Lattice constant a, by material and method

Cs2TiF6 (P-3m1): calculated: PBEsol 6.15 Å; LDA 6.019 Å; PBE 6.304 Å; r2SCAN 6.206 Å | lab: 6.213 Å (295 K, X-ray diffraction)
Pt5GaP (P4/mmm): calculated: PBE 3.945 Å; r2SCAN 3.913 Å; PBEsol 3.899 Å | lab: 3.897 Å (tetragonal); 3.9 Å (tetragonal 1-5-1 layered structure, 300 K, synchrotron powder XRD)
ScBr3 (R-3): calculated: r2SCAN+D3(BJ) 6.668 Å | lab: 6.656 Å (BiI3 type); 6.643 Å (FeCl3 type)
Sr3Cu2Sc2O5S2 (I4/mmm): calculated: PBE0 4.066 Å; HSE06 4.066 Å; vdW-DF-cx 4.058 Å; LDA 4.003 Å; PBEsol 4.041 Å; BLYP 4.133 Å; revPBE+D3 4.061 Å; rVV10 4.105 Å | lab: 4.07 Å (powder X-ray diffraction)
Mn2Hg5 (P4/mbm): calculated: r2SCAN 9.91 Å | lab: 9.758 Å
CuAu-type NaBi: calculated: PBEsol 3.387 Å; r2SCAN 3.414 Å; PBE 3.443 Å | lab: 3.46 Å (L1_0); 4.9 Å (L1_0, face-centred tetragonal cell)
NaInTe2 (I4/mcm): calculated: optB88-vdW 8.334 Å; PBEsol 8.219 Å; revPBE+D3 8.09 Å; PBE0 8.355 Å; PBE 8.418 Å; LDA 8.108 Å; r2SCAN 8.374 Å; vdW-DF-cx 8.237 Å | lab: 8.33 Å
U2Ni2In (P4/mbm): calculated: PBEsol 7.445 Å | lab: 7.39 Å (Mo2FeB2 type, powder, X-ray diffraction); 7.374 Å (X-ray diffraction)
ZrI3 (P63/mcm): calculated: r2SCAN+D3(BJ) 7.351 Å | lab: 7.285 Å (hexagonal); 7.25 Å (β-TiCl3 type, X-ray diffraction)
Dy3FeGaSe7 (P63): calculated: PBE 10.04 Å | lab: 9.996 Å (293 K, X-ray diffraction)
LiGaC4N4 (P-43m): calculated: PBEsol 5.921 Å | lab: 5.874 Å (powder, quantitative X-ray diffraction)
BaPd5 (P6/mmm): calculated: r2SCAN 5.543 Å; LDA 5.434 Å; PBEsol 5.468 Å | lab: 5.54 Å (CaCu5 type, X-ray powder diffraction); 5.49 Å (quoted from Pearson's handbooks)
hollandite TiO2: calculated: r2SCAN 10.2 Å | lab: 10.18 Å (TiO2-H (hollandite)); 10.161 Å (hollandite TiO2(H))
ScAgP2Se6 (P-31c): calculated: r2SCAN+D3(BJ) 6.459 Å; HSE06+D3 6.474 Å | lab: 6.463 Å (298 K, powder X-ray diffraction)
CuMn2InSe4 (I-42m): calculated: PBEsol 5.709 Å | lab: 5.811 Å (powder X-ray diffraction)
LiNi2Sn (Fm-3m): calculated: PBEsol 5.917 Å; PBE 6.009 Å; r2SCAN 5.945 Å | lab: 5.963 Å (diffraction)